Task: estimate the HSE result for K2SrCdBiSb [I212121].
Answer: calculated direct band gap 0.847 eV

Task: estimate the TASK result for Pb3Sn2SeTe4 [I4mm].
Answer: calculated direct band gap 0.886 eV

Q: What does TASK give for HP3-SiS2 (+0.5% uniaxial strain along [100])?
A: The calculated direct band gap is 4.487 eV.

Task: estimate the GGA-PBEsol result for ordered PbSe0.75S0.25 [Cm].
Answer: calculated direct band gap 0.994 eV

Q: What does HSE give for GaAl2BP4 [P3m1] (+0.5% biaxial strain in the (0001) plane)?
A: The calculated direct band gap is 1.526 eV.

Task: estimate the HSE result for wurtzite-derived Mg2SbN3 (-1.6% uniaxial strain along [001]).
Answer: calculated direct band gap 2.687 eV

Q: What does HSE give for Sc2AlN3 [Pmmm]?
A: The calculated direct band gap is 1.453 eV.

Q: What does HSE give for CsSnCl2Br [Cm]?
A: The calculated direct band gap is 2.486 eV, the hole effective mass (harmonic mean over directions) is 0.321 m₀, the G_H is 3.02 GPa, the E_VRH is 7.68 GPa, the Poisson's ratio from the Hill-averaged bulk and shear moduli is 0.272 and the v_L (polycrystal) is 1.688 km/s.
As measured, CsSnCl2Br (alloy, Pm-3m) has a band gap of 2.42 eV (diffuse reflectance).

Task: estimate the HSE result for SrMgS2O8 [R-3].
Answer: calculated direct band gap 8.264 eV

Q: What does HSE give for AcSBr [P4/nmm] (+2.4% uniaxial strain along [001], other dimensions held)?
A: The calculated direct band gap is 4.462 eV, the total energy per atom referenced to zero strain is 4.708 meV atom⁻¹ and the applied uniaxial stress (σ > 0 for tension) is 1.954 GPa.

Q: What does PBEsol+SOC give for Fr2TlGaCl6 [Fm-3m] (on the lattice of Fr2TlInCl6)?
A: The calculated direct band gap is 2.970 eV.

Q: What does HSE give for Cs2Hg3Zr2S8 [P-1]?
A: The calculated direct band gap is 3.126 eV.

Task: estimate the HSE result for HgSnSe [P3m1].
Answer: calculated direct band gap 1.093 eV, hole effective mass (harmonic mean over directions) 0.379 m₀, G_H 5.65 GPa, E_VRH 15.32 GPa, C11 44.37 GPa and C12 23.93 GPa

Task: estimate the HSE result for ordered Ba0.5Sr0.5Te [R-3m].
Answer: calculated direct band gap 2.970 eV

Task: estimate the HSE result for Ca2FeWO6 [Fm-3m] (remark: doubtful).
Answer: calculated direct band gap 2.923 eV

Q: What does GGA-PBEsol give for Mg3BN3 [P63/m] (at 6 GPa)?
A: The calculated direct band gap is 2.684 eV.